First-principles data

Task: estimate the DFT-r2SCAN result for orthorhombic TaAgO3.
Answer: average volume per atom 12.1 Å3/atom
When TaAgO3 (R3c) is measured, the volume is 12.10 Å³/atom (diffraction).